We ran optB88-vdW+U on orthorhombic HfNbTiO6 [Imm2] and found that its largest on-site spin moment is 0.932 Bohr magnetons.
We ran DFT (r2SCAN) on monoclinic TlVOF4 [P21/c] and found that its largest on-site spin moment is 0.000 Bohr magnetons.
When cubic Mo4AlSe8 [F-43m] is calculated with DFT-PBE, the largest on-site spin moment is 0.000 Bohr magnetons.
We ran r2SCAN+rVV10 on Ca2FeSbO6 [P21/m] (at 4.5 GPa) (remark: not the ground state) and found that its largest on-site spin moment is 4.129 Bohr magnetons.
We ran PBE+U on monoclinic Ag2CrTa6O18 [C2/m] and found that its largest on-site spin moment is 2.050 Bohr magnetons.
We ran DFT-PBE on tetragonal MnNb2O6 [P42/mnm] (+1.6% strain applied along the [110] axis) and found that its largest on-site spin moment is 4.579 Bohr magnetons.
When spinel ZnCr2O4 (ferromagnetically ordered) is calculated with DFT-PBEsol, the largest on-site spin moment is 2.395 Bohr magnetons.
We ran DFT (r2SCAN) on orthorhombic RbNiF4 [Pmmn] and found that its largest on-site spin moment is 2.130 Bohr magnetons.
When cubic Sc2Co21B6 [Fm-3m] is calculated with DFT-PBE, the largest on-site spin moment is 1.640 Bohr magnetons.
Experiment gives unstrained CoCl2 (rhombohedral, R-3m) an ordered moment of 3.1 μB (for Co, neutron diffraction). When CdCl2-type CoCl2 [R-3m] (-2.25% biaxial strain in the (0001) plane) is calculated with DFT (r2SCAN), the largest on-site spin moment is 2.546 Bohr magnetons.
When tetragonal Ba3V2O7 [I4/mmm] is calculated with PBE+U, the largest on-site spin moment is 0.990 Bohr magnetons.
When rhombohedral Fe3SO6 [R3] is calculated with DFT (r2SCAN), the largest on-site spin moment is 3.890 Bohr magnetons.
We ran HSEsol on tetragonal Bi2RuGaO6 [P4/mmm] (under an applied pressure of 8 GPa) and found that its largest on-site spin moment is 0.723 Bohr magnetons.
We ran DFT-PBE on trigonal EuAl2Si2 [P-3m1] (uniaxially strained by +1.5% along [0001], zero transverse strain) and found that its largest on-site spin moment is 6.509 Bohr magnetons, its energy difference ΔE with respect to the unstrained lattice is 1.240 meV/atom and its uniaxial stress (tension positive) is 1.410 GPa.
We ran RPBE on trigonal TiMo2ReS8 [P3m1] and found that its largest on-site spin moment is 0.419 Bohr magnetons.
When orthorhombic LiSr2Co3O6 [Fmmm] is calculated with DFT (r2SCAN), the largest on-site spin moment is 1.400 Bohr magnetons.
Measurements on FeCr2S4 (Fd-3m) at ambient pressure find an ordered moment of 3.69 μB (for Fe, 4 K, neutron powder diffraction). When spinel FeCr2S4 (under an applied pressure of 2.5 GPa) is calculated with DFT-PBE, the largest on-site spin moment is 2.882 Bohr magnetons.
We ran DFT (r2SCAN) on orthorhombic CaCoCrO4 [Pnma] and found that its largest on-site spin moment is 2.870 Bohr magnetons.
We ran DFT-PBE on TaTiO4 [P-421m] and found that its largest on-site spin moment is 0.620 Bohr magnetons.
We ran DFT-PBEsol on tetragonal Ba2Fe2OS2F2 [I4/mmm] (uniaxially strained by -3.6% along [001], zero transverse strain) and found that its largest on-site spin moment is 3.218 Bohr magnetons, its energy difference ΔE with respect to the unstrained lattice is 7.867 meV/atom and its uniaxial stress (tension positive) is -3.941 GPa.
We ran PBE+U on monoclinic Cu2TlSe2O10 [C2/m] (biaxial ε_∥ = -1.5%, (001) plane) and found that its largest on-site spin moment is 0.369 Bohr magnetons.
We ran DFT (LDA) on orthorhombic Mn4Se3Te [Pmm2] (-3.6% strain applied along the [100] axis) and found that its largest on-site spin moment is 3.849 Bohr magnetons.
We ran revPBE on Mn3S2Se [I-4m2] (spins alternating (100) planes) and found that its largest on-site spin moment is 4.438 Bohr magnetons and its E − E_FM (FM-initialized reference) is -228.0 meV per Mn atom.
When orthorhombic Cs2MnTe2 [Ibam] is calculated with DFT (LDA), the largest on-site spin moment is 4.218 Bohr magnetons.
We ran DFT-PBE on Sr2TiMnO6 [P4/mmm] (-0.8% biaxial strain in the (001) plane) (remark: not the ground state) and found that its largest on-site spin moment is 2.605 Bohr magnetons, its energy difference ΔE with respect to the unstrained lattice is 1.765 meV/atom and its average of the two in-plane principal stresses (tension taken as positive) is -2.767 GPa.
We ran PBE+U on V2Mo4TlO17 [P-3m1] and found that its largest on-site spin moment is 0.530 Bohr magnetons.
In the lab, BaMnF4 (Cmc21) shows an ordered moment of 4.8 μB (for Mn, neutron diffraction). When orthorhombic BaMnF4 [Cmc21] is calculated with DFT (r2SCAN), the largest on-site spin moment is 4.600 Bohr magnetons.
We ran PBE+U on orthorhombic BiCrNi2O6 [Ama2] and found that its largest on-site spin moment is 1.770 Bohr magnetons.
We ran DFT (LDA) on rhombohedral ScBiMn2O6 [R3] (+1.2% strain applied along the [0001] axis) and found that its largest on-site spin moment is 4.235 Bohr magnetons.
When orthorhombic KNa2VO3 [Pnma] is calculated with PBE+U, the largest on-site spin moment is 1.820 Bohr magnetons.
When orthorhombic Rb7VAs4 [Pmn21] is calculated with DFT-PBE, the largest on-site spin moment is 0.000 Bohr magnetons.
We ran PBE+U on rhombohedral Cs4SrMn3F12 [R-3m] and found that its largest on-site spin moment is 4.670 Bohr magnetons.